Calculated properties

r²SCAN predicts that LaY2In (space group P4/mmm) has a cell length a of 3.660 angstrom, a lattice parameter c of 9.272 angstrom, a crystal density of 5.768 g/cc and a ⟨d_NN⟩ of 3.360 angstrom.
HSE predicts that Ca4BiTe2Br (space group I4/mmm) (at 1.5 GPa) has a cell length a of 6.269 angstrom, a lattice parameter c of 12.67 angstrom, a crystal density of 4.696 g/cc, a ⟨d_NN⟩ of 3.114 angstrom, a minimum distance from Br to its nearest neighbors of 3.135 angstrom and a longest Br bond length in the first coordination shell of 3.257 angstrom.
r²SCAN gives Ba2TaSnO6 (space group P4/mmm) (at 4 GPa) a cell length a of 4.122 angstrom, a lattice parameter c of 8.282 angstrom, a crystal density of 7.911 g/cc, a ⟨d_NN⟩ of 2.199 angstrom, a minimum distance from O to its nearest neighbors of 1.955 angstrom and a longest O bond length in the first coordination shell of 2.061 angstrom.
r²SCAN gives Zn4SeS2Te (space group I-4) a cell length a of 5.643 angstrom, a lattice parameter c of 11.25 angstrom, a crystal density of 4.934 g/cc, a ⟨d_NN⟩ of 2.396 angstrom, a minimum distance from S to its nearest neighbors of 2.347 angstrom and a longest S bond length in the first coordination shell of 2.361 angstrom.
r²SCAN+D3(BJ) gives ScSbSeTe2 (space group C2/m) a cell length a of 20.17 angstrom, a unit cell dimension b of 4.045 angstrom, a lattice parameter c of 7.398 angstrom, a crystal density of 5.536 g/cc, a ⟨d_NN⟩ of 2.763 angstrom and a conventional unit cell angle β of 95.29 °.
r²SCAN gives LiNbO3-type ZnGeO3 (space group R3c) (-2% uniaxial strain along [11-20]) a cell length a of 5.019 angstrom, a lattice parameter c of 13.12 angstrom, a crystal density of 6.567 g/cc, a ⟨d_NN⟩ of 1.881 angstrom, a minimum distance from Ge to its nearest neighbors of 1.852 angstrom and a longest Ge bond length in the first coordination shell of 1.967 angstrom.
r²SCAN predicts that dihafnium sulfide (space group P63/mmc) has a cell length a of 3.375 angstrom, a lattice parameter c of 11.71 angstrom, a crystal density of 11.18 g/cc and a ⟨d_NN⟩ of 2.621 angstrom. Experiment gives Hf2S (P63/mmc) a = 3.37, c = 11.79 Å (X-ray diffraction) and a density of 11 g/cm³ (x-ray).
r²SCAN gives LiZrRhSn (space group F-43m) a cell length a of 6.442 angstrom, a crystal density of 7.945 g/cc, a ⟨d_NN⟩ of 2.789 angstrom, a minimum distance from Sn to its nearest neighbors of 2.789 angstrom and a longest Sn bond length in the first coordination shell of 2.789 angstrom.
r²SCAN+D3(BJ) predicts that Sc2GeSe4 (space group R-3m) has a cell length a of 3.699 angstrom, a lattice parameter c of 45.20 angstrom, a crystal density of 4.450 g/cc and a ⟨d_NN⟩ of 2.566 angstrom.
r²SCAN predicts that rhodium trifluoride (space group R-3c) has a cell length a of 4.883 angstrom, a lattice parameter c of 13.60 angstrom, a crystal density of 5.671 g/cc, a ⟨d_NN⟩ of 1.982 angstrom and an average distance d_avg from Rh to the 6 nearest atoms of 1.982 angstrom. Measurements on RhF3 (R-3c) find a = 4.888, c = 13.55 Å.
r²SCAN predicts that HgZn4S5 (space group I-4) (+1.6% biaxial strain in the (001) plane) has a cell length a of 8.809 angstrom, a lattice parameter c of 5.389 angstrom, a crystal density of 4.943 g/cc, a ⟨d_NN⟩ of 2.366 angstrom, a minimum distance from Zn to its nearest neighbors of 2.344 angstrom and a longest Zn bond length in the first coordination shell of 2.356 angstrom.
r²SCAN predicts that BaFe2C2 (space group I4/mmm) has a cell length a of 3.503 angstrom, a lattice parameter c of 11.24 angstrom, a crystal density of 6.575 g/cc, a ⟨d_NN⟩ of 2.167 angstrom, a minimum distance from Fe to its nearest neighbors of 1.902 angstrom and a longest Fe bond length in the first coordination shell of 1.902 angstrom.
r²SCAN+D3(BJ) predicts that Zr2S2SeTe (space group P3m1) (ε_biax = +0.5% in the (0001) plane) has a cell length a of 3.783 angstrom, a lattice parameter c of 12.36 angstrom, a crystal density of 4.912 g/cc, a ⟨d_NN⟩ of 2.664 angstrom, a minimum distance from Zr to its nearest neighbors of 2.589 angstrom and a longest Zr bond length in the first coordination shell of 2.896 angstrom.
r²SCAN gives NbRh3 (space group Pm-3m) a cell length a of 3.866 angstrom, a crystal density of 11.54 g/cc and a ⟨d_NN⟩ of 2.734 angstrom. Measurements on it find a = 3.865 Å (diffraction).
r²SCAN gives RuGe2 (space group C2/m) (uniaxial strain ε = -0.5% along [100]) a cell length a of 8.954 angstrom, a unit cell dimension b of 3.095 angstrom, a lattice parameter c of 7.678 angstrom, a crystal density of 8.782 g/cc, a ⟨d_NN⟩ of 2.485 angstrom and a minimum distance from Ge to its nearest neighbors of 2.405 angstrom.
r²SCAN gives zinc-blende cadmium sulfide a cell length a of 5.878 angstrom, a crystal density of 4.725 g/cc, a ⟨d_NN⟩ of 2.545 angstrom and an average distance d_avg from Cd to the 4 nearest atoms of 2.545 angstrom. Measurements on it find a = 5.835 Å (zincblende) and a density of 4.82 g/cm³ (cubic).
r²SCAN predicts that ordered Sn2.5Ge1.5C (space group R3m) (at 4 GPa) has a cell length a of 3.950 angstrom, a lattice parameter c of 49.50 angstrom, a crystal density of 6.223 g/cc, a ⟨d_NN⟩ of 2.352 angstrom and an average first-shell bond length around the Sn site of 2.384 angstrom.
r²SCAN predicts that AlGeO3 (space group P-31m) (at 5 GPa) has a cell length a of 4.783 angstrom, a lattice parameter c of 5.694 angstrom, a crystal density of 4.345 g/cc, a ⟨d_NN⟩ of 1.796 angstrom and a relative volume variation of -3.208 %.
r²SCAN predicts that Li2TlAsI6 (space group R-3) (+2% uniaxial strain along [0001]) has a cell length a of 7.341 angstrom, a lattice parameter c of 24.78 angstrom, a crystal density of 4.542 g/cc, a ⟨d_NN⟩ of 2.966 angstrom, a minimum distance from As to its nearest neighbors of 2.886 angstrom and a longest As bond length in the first coordination shell of 2.886 angstrom.
r²SCAN+D3(BJ) predicts that 1T-palladium diselenide (space group P-3m1) (at 4 GPa) has a cell length a of 3.714 angstrom, a lattice parameter c of 4.695 angstrom, a crystal density of 7.827 g/cc, a ⟨d_NN⟩ of 2.504 angstrom, a minimum distance from Pd to its nearest neighbors of 2.504 angstrom and a longest Pd bond length in the first coordination shell of 2.504 angstrom. Experimentally, PdSe2 (distorted pyrite-type orthorhombic, Pbca) at ambient pressure has a density of 6.77 g/cm³.
r²SCAN gives BeHgZn2S4 (space group R3m) (uniaxial strain ε = -0.75% along [1-100]) a cell length a of 3.766 angstrom, a lattice parameter c of 38.10 angstrom, a crystal density of 4.964 g/cc, a ⟨d_NN⟩ of 2.263 angstrom, a minimum distance from S to its nearest neighbors of 2.078 angstrom and a longest S bond length in the first coordination shell of 2.529 angstrom.
r²SCAN predicts that InMoO4F (space group C2/m) (uniaxial strain ε = -3% along [001]) has a cell length a of 9.141 angstrom, a unit cell dimension b of 7.115 angstrom, a crystal density of 4.153 g/cc, a ⟨d_NN⟩ of 1.858 angstrom, a minimum distance from F to its nearest neighbors of 2.100 angstrom and a longest F bond length in the first coordination shell of 2.128 angstrom.
HSE gives In3Al2P2As3 (space group R3m) (ε_biax = +1% in the (0001) plane) a cell length a of 4.177 angstrom, a lattice parameter c of 50.56 angstrom, a crystal density of 4.468 g/cc, a ⟨d_NN⟩ of 2.507 angstrom, a minimum distance from In to its nearest neighbors of 2.557 angstrom and a longest In bond length in the first coordination shell of 2.633 angstrom.
r²SCAN predicts that ScRhNiCd (space group F-43m) has a cell length a of 6.304 angstrom, a crystal density of 8.456 g/cc and a ⟨d_NN⟩ of 2.730 angstrom.
r²SCAN predicts that GaAl3P3As (space group Pm) has a cell length a of 6.757 angstrom, a unit cell dimension b of 3.903 angstrom, a lattice parameter c of 6.758 angstrom, a crystal density of 3.147 g/cc, a ⟨d_NN⟩ of 2.377 angstrom and a conventional unit cell angle β of 109.4 °.
HSE predicts that AlVO4 (space group F-43m) (at 6 GPa) has a cell length a of 7.798 angstrom, a crystal density of 1.988 g/cc, a ⟨d_NN⟩ of 1.675 angstrom, a minimum distance from O to its nearest neighbors of 1.668 angstrom, a longest O bond length in the first coordination shell of 1.709 angstrom and a relative volume variation of -4.895 %.
GGA-PBEsol predicts that Hf3VP4 (space group P3m1) has a cell length a of 3.576 angstrom, a lattice parameter c of 11.90 angstrom, a crystal density of 8.953 g/cc and a ⟨d_NN⟩ of 2.496 angstrom.
r²SCAN predicts that TaNbAsP (space group Pmm2) (ε_biax = -1% in the (001) plane) has a cell length a of 3.351 angstrom, a unit cell dimension b of 3.360 angstrom, a lattice parameter c of 11.71 angstrom, a crystal density of 9.569 g/cc, a ⟨d_NN⟩ of 2.553 angstrom and a minimum distance from Ta to its nearest neighbors of 2.520 angstrom.
r²SCAN gives Hg2Cd3S4Se (space group R3m) a cell length a of 4.208 angstrom, a lattice parameter c of 51.48 angstrom, a crystal density of 5.966 g/cc, a ⟨d_NN⟩ of 2.564 angstrom, a minimum distance from Hg to its nearest neighbors of 2.553 angstrom and a longest Hg bond length in the first coordination shell of 2.639 angstrom.
GGA-PBEsol gives barium disilicide (space group P6/mmm) a cell length a of 4.091 angstrom, a lattice parameter c of 5.003 angstrom, a crystal density of 4.431 g/cc and a ⟨d_NN⟩ of 2.721 angstrom. Experiment gives BaSi2 (P6/mmm) a = 4.39, c = 4.83 Å (diffraction). Experiment gives BaSi2 (orthorhombic BaSi2 type, Pnma) a density of 3.68 g/cm³.
r²SCAN predicts that TaRh2B4 (space group Immm) (-1.5% uniaxial strain along [001]) has a cell length a of 3.145 angstrom, a unit cell dimension b of 3.290 angstrom, a lattice parameter c of 12.72 angstrom, a crystal density of 10.85 g/cc, a ⟨d_NN⟩ of 2.005 angstrom and a minimum distance from B to its nearest neighbors of 1.791 angstrom.
HSE gives PbLaAgSeTe2 (space group Cmcm) a cell length a of 4.451 angstrom, a unit cell dimension b of 14.62 angstrom, a lattice parameter c of 11.13 angstrom, a crystal density of 7.233 g/cc and a ⟨d_NN⟩ of 2.884 angstrom.